formula & symmetry & system & theory & remark & ionization energy [eV] & experiment \\
\hline
(0001) h-BN-type MgO surface & - & t$_{film}$ = 12.7 Å & HSE06 & - & 6.67 & MgO (Fm-3m): ionisation energy = 9.1 eV (UPS) \\
Bi$_{2}$Sb$_{2}$SeTe$_{5}$ & - & neutral Se antisite on the Te site (Se$_{\mathrm{Te}}$) (next to 1 Bi and 2 Sb) in a sheet, 20 atoms/cell & PBE0@PBE & doubtful & 5.84 & - \\
(100) TlRbO surface & P4/nmm, no. 129 & t$_{film}$ = 10.2 Å & HSE06@PBE & - & 3.89 & - \\
reidite (ZrSiO$_{4}$) & I4$_{1}$/a, no. 88 & (001) face, t$_{film}$ = 5.3 Å & HSE06@PBE & - & 8.65 & - \\
brucite H$_{2}$MgO$_{2}$ & P$\bar{3}$m1, no. 164 & isolated sheet, 1-layer & rVV10 & - & 4.68 & - \\
(010) ordered Mg$_{0.5}$Zn$_{0.5}$O surface & Pmc2$_{1}$, no. 26 & t$_{film}$ = 5.6 Å & HSE06@PBE & - & 6.92 & - \\
SiP & - & isolated sheet & PBE & - & 5.84 & - \\
(100) NbTaO$_{5}$ surface & Pmn2$_{1}$, no. 31 & t$_{film}$ = 9.5 Å & PBEsol & - & 5.90 & - \\
(001) TiGeO$_{4}$ surface & I4$_{1}$/a, no. 88 & t$_{film}$ = 7.7 Å & PBEsol & - & 7.66 & - \\
(10$\bar{1}$1) TiO$_{2}$ surface & P3$_{1}$21, no. 152 & t$_{film}$ = 3.9 Å & PBEsol & - & 7.47 & TiO2 (anatase, I41/amd): ionisation energy = 7.3 eV (valence band maximum relative to vacuum) \\
CdCl2 & R-3m & sheet, 4 layers & LDA & - & 8.10 & - \\
(0001) alpha-quartz BeF$_{2}$ surface & - & t$_{film}$ = 10.6 Å & PBE+D3 & - & 9.69 & - \\
(0001) beta-Ge$_{3}$N$_{4}$ surface & P6$_{3}$/m, no. 176 & t$_{film}$ = 4.6 Å & HSE06@PBE & - & 6.91 & - \\
(11$\bar{2}$0) Ge$_{7}$C surface & P3m1, no. 156 & t$_{film}$ = 9.5 Å & PBEsol & - & 4.55 & - \\
(110) zincblende GaP surface & - & t$_{film}$ = 9.6 Å & HSE06@PBE & - & 5.75 & ionisation energy = 6.01 eV ((110) face) \\
alpha-GeSe & - & isolated sheet, 1-layer & r2SCAN & - & 4.59 & GeSe (orthorhombic (GeS-type, Pnma)): ionisation energy = 5.47 eV (photoemission) \\
TiBrCl & P4/nmm & (100) surface, 11.0 Å film & WC & - & 4.27 & - \\
(100) CuNaO$_{2}$ surface & C2/m, no. 12 & t$_{film}$ = 5.7 Å & PBE & - & 5.60 & - \\
TiSSe & - & isolated sheet & PBE & - & 6.26 & - \\
Al4TeSeS2 & - & neutral vacant sulfur site (site 2 of 2) in a sheet, cell size N_atoms = 32 & PBEsol & doubtful & 5.41 & - \\
ReVSeS$_{3}$ & - & isolated sheet & MS2 & doubtful & 5.34 & - \\
(110) GaAgTe$_{2}$ surface & I$\bar{4}$2d, no. 122 & t$_{film}$ = 8.9 Å & PBEsol & - & 5.18 & - \\
alpha-quartz SiO2 & P3221 & (0001) surface, 7.4 Å film & HSE06@PBE & - & 9.82 & SiO2 (amorphous): ionisation energy = 9.4 eV \\
ordered WS$_{0.5}$Se$_{1.5}$ & Pmc2$_{1}$, no. 26 & isolated sheet, 2 monolayers & HSE06@PBE & doubtful & 5.50 & - \\
(010) Al$_{3}$AsSb$_{2}$ surface & Imm2, no. 44 & t$_{film}$ = 6.3 Å & PBE0@PBE & - & 5.82 & - \\
(100) Ca$_{2}$Sb surface & I4/mmm, no. 139 & t$_{film}$ = 4.7 Å & PBEsol & - & 2.79 & - \\
R-Nb2O5 & C2/m & (110) surface, 11.0 Å film & PBE & - & 6.64 & Nb2O5 (phase not stated): ionisation energy = 7.79 eV \\
GaAl2P3 & P3m1 & (11-20) surface, 7.7 Å film & PBE & - & 5.64 & - \\
(110) 3C-SiC surface & - & hydrogen-terminated film, 6.2 Å thick & HSE06 & - & 5.81 & - \\
Ge2N2O & Cmc21 & (010) surface, 11.7 Å film & PBE & - & 6.62 & - \\
w-BN & P63mc & (11-20) surface, 8.9 Å film & PBEsol & - & 6.68 & - \\
(100) ordered Ga$_{0.2}$Al$_{0.8}$P surface & I$\bar{4}$m2, no. 119 & t$_{film}$ = 5.8 Å & r2SCAN & - & 5.78 & - \\